1. strontium digermanide (P-3m1, No. 164): r2SCAN cohesive energy 3.75 eV per atom
2. Ti4Sm2BaO12 (Pm, No. 6): HSEsol energy of formation -3.47 eV/atom
3. Mn2BiO5 (Pbam, No. 55): vdW-DF3-opt2 elastic constant C33 279 GPa, elastic constant C44 81.4 GPa, elastic constant C66 69.2 GPa
4. AlNb4C3 MAX phase: r2SCAN0 elastic constant C33 375 GPa, elastic constant C44 184 GPa, elastic constant C66 173 GPa
5. YNiGe3 (Cmmm): HSEsol lattice constant a 4.015 Å, lattice constant b 21.335 Å, lattice constant c 4.032 Å; vs measured: a = 4.054, b = 21.52, c = 4.062 Å (orthorhombic SmNiGe3-type, 300 K, Cmmm setting, powder x-ray diffraction with Si reference, on the paper's own axes)
6. potassium nonahydridorhenate (P-62m, No. 189): B3LYP calculated least direct gap 6.90 eV
7. GaZrPd2 (Fm-3m, No. 225): r2SCAN0 energy of formation -0.90 eV/atom
8. vacancy-ordered double perovskite Cs2SnBr6 (Fm-3m): r2SCAN+rVV10, corrected for spin-orbit coupling energy of formation -1.46 eV/atom
9. GdFe3(BO3)4 (R32): optB86b-vdW, Reuss's bound, as under hydrostatic pressure bulk modulus 158 GPa
10. CaTe2O5 (P21/c, No. 14): r2SCAN static permittivity 12.6; vs measured: CaTe2O5 (phase not stated): static permittivity = 19.3 (ceramic, at 10 GHz)
11. In2Li2GeS6 (Cc, No. 9): revPBE lattice constant a 12.559 Å, lattice constant b 7.383 Å, lattice constant c 12.509 Å, cell angle β 109.65 degrees; vs measured: a = 12.165, b = 7.084, c = 12.131 Å (single crystal, 296 K, single-crystal diffraction, on the paper's own axes)
12. K3B6O10Br (R3m), on the r2SCAN structure: G₀W₀@r2SCAN calculated least direct gap 8.58 eV
13. portlandite (calcium hydroxide): revPBE highest phonon at Γ with LO-TO splitting 3747 cm⁻¹
14. baghdadite (ZrCa3Si2O9): r2SCAN+D3 (remark: of the electrons alone, at long wavelengths) refractive index 1.77, birefringence 0.0264; vs measured: refractive index = 1.658 (baghdadite, single crystal, at 589 nm, middle principal value, natural, about 11% Ti on Zr site)
15. cubic barium zirconate (Pm-3m, No. 221): SCAN elastic constant C33 315 GPa, elastic constant C44 92.3 GPa, elastic constant C66 92.3 GPa
16. inverse spinel iron orthotitanate (Imma, No. 74): HSEsol calculated least direct gap 1.25 eV; vs measured: Fe2TiO4 (Fd-3m): band gap = 2.12 eV